First-principles data

Ti<sub>3</sub>MoCo<sub>2</sub>(110) surface (Fmm2, No. 42) (8.6 Å film) was studied in GGA-PBE, where its work function equals 4.1 eV.

Within r²SCAN, Co<sub>2</sub>NiSi<sub>6</sub>(100) surface (Immm, No. 71) (5.7 Å film) is found to have a work function of 5.0 eV.

Within DFT-LDA, a 2D slab of Ge<sub>4</sub>H (with Br for the outermost H) (remark: doubtful) is found to have a work function of 5.6 eV.

Within RPBE, a thin (100)-oriented layer of ZrTiSi<sub>2</sub> (about 7 Å thick (on the ordered crystal's own axes), with Hf for the outermost Ti) is found to have a work function of 3.4 eV.

Within GGA-PBE, ZrMoTe<sub>8</sub>(100) surface (P422, No. 89) (19.7 Å film) is found to have a work function of 4.8 eV.

A sheet of CdCl2-type CoCl2 (R-3m) (2 layers) was studied in DFT-LDA, where its work function equals 5.8 eV.

Within DFT-LDA, W<sub>2</sub>Mo(10-10) surface (P-3m1, No. 164) (11.6 Å film) is found to have a work function of 4.1 eV.

The (111) surface of fluorite-type CoSi2 (Fm-3m) (9.2 Å film) was studied in GGA-PBEsol, where its work function equals 5.2 eV. Experiment gives CoSi2 (Fm-3m) a work function of 4.62 eV (polycrystal).

Within DFT-LDA, the (010) surface of CoNiSi2 (Pmc21) (17.5 Å film) is found to have a work function of 4.5 eV.

A 2D slab of zirconium pentatelluride (Cmcm, No. 63) (2 layers) was studied in r²SCAN, where its work function equals 4.4 eV.

Within r2SCAN+rVV10, a 2D slab of carbon (Fmmm, No. 69) (5 layers) is found to have a work function of 4.3 eV. In experiments on C (graphene monolayer, P63/mmc), the work function is 4.4 eV (monolayer, UPS).

FeCo<sub>3</sub>(110) surface (Pmmm, No. 47) (4.0 Å film) was studied in GGA-PBE, where its work function equals 3.5 eV.

Within GGA-PBEsol, Ru<sub>2</sub>Al<sub>3</sub>(001) surface (I4/mmm, No. 139) (21.5 Å film) is found to have a work function of 3.4 eV.

A thin (001)-oriented layer of cobalt aluminide (about 12 Å thick (on the ordered crystal's own axes)) was studied in RPBE, where its work function equals 4.1 eV.

Within GGA-PBE, a 2D slab of FePTe<sub>3</sub> (remark: doubtful) is found to have a work function of 4.7 eV.

Within DFT-LDA, ruthenium(111) surface (Fm-3m, No. 225) (13.2 Å film) is found to have a work function of 5.3 eV. As measured, Ru (hcp, P63/mmc) has a work function of 4.52 eV (photoelectric).